First-principles data

SrMgPdGe2 (I-4m2) | HSE06 | average volume per atom 20.8 Å³ per atom
orthorhombic ordered Hf0.5Zr0.25Ti0.25O2 (Cmm2, No. 35) | r²SCAN+D3(BJ)-ATM | average volume per atom 12.0 Å³ per atom
B5N4As (I-4) | LDA | average volume per atom 7.0 Å³ per atom
Be3ZnSe4 (P-43m), at 5 GPa | GFN1-xTB (tight binding) | average volume per atom 17.6 Å³ per atom
tetragonal CsSn2F5 (I4/mmm, No. 139) | PET-MAD-S 1.6 (machine-learned potential) | average volume per atom 18.6 Å³ per atom
hexagonal TiS2 (P63mc, No. 186) | rVV10 | average volume per atom 19.9 Å³ per atom; vs expt.: TiS2 (C2/m): volume 39.12 Å³/atom (diffraction)
tetragonal ZrSnO4 (I41md, No. 109) | rigid-ion Morse (force field) | average volume per atom 12.4 Å³ per atom
Sc3Pb2 (R-3m) | r²SCAN-L | average volume per atom 26.7 Å³ per atom
cubic Ca3MgN (Pm-3m, No. 221) | r²SCAN | average volume per atom 25.0 Å³ per atom
rhombohedral GaIn6P2As5 (R3m, No. 160) | r²SCAN | average volume per atom 26.9 Å³ per atom
monoclinic LaInGe (C2/m, No. 12) | PBEsol | average volume per atom 24.8 Å³ per atom
CdI2-type HfS2, at 1.5 GPa | rev-vdW-DF2 | average volume per atom 21.3 Å³ per atom
tetragonal AgInSnO4 (I-4, No. 82) | HSE06 | average volume per atom 18.7 Å³ per atom
Sr2MgSb2 (Cmc21), -2.4% uniaxial strain along [001] | PET-MAD-S 1.6 (machine-learned potential) | average volume per atom 33.7 Å³ per atom
cubic Ti3Sn (Pm-3m, No. 221) | SevenNet-l3i5 (machine-learned potential) | average volume per atom 18.1 Å³ per atom
monoclinic MgVAsO2F8 (Cm, No. 8) | PET-OMat-S+D3(BJ) (machine-learned potential) | average volume per atom 14.5 Å³ per atom
ScAlTa2O8 (P2/m) | r²SCAN+rVV10 | average volume per atom 11.0 Å³ per atom
monoclinic Rb2YScS4 (P2/m, No. 10) | optB88-vdW | average volume per atom 25.7 Å³ per atom
Ga5Al2SbAs6 (R3m) | LDA | average volume per atom 23.0 Å³ per atom
orthorhombic TiNb2 (Cmmm, No. 65) | HSE06 | average volume per atom 17.6 Å³ per atom
cubic Ba2SbO6 (Fm-3m, No. 225) | MACE-MPA-0 (machine-learned potential) | average volume per atom 17.2 Å³ per atom
LiRhS2 (P-3m1) | PET-OMat-S (machine-learned potential) | average volume per atom 15.9 Å³ per atom
hexagonal ZnMoN2 (P63/mmc, No. 194), -0.5% biaxial strain in the (0001) plane | SevenNet-0 (machine-learned potential) | average volume per atom 9.6 Å³ per atom
trigonal ordered CdS0.5Te0.5 (P3m1, No. 156) | AM05 | average volume per atom 29.8 Å³ per atom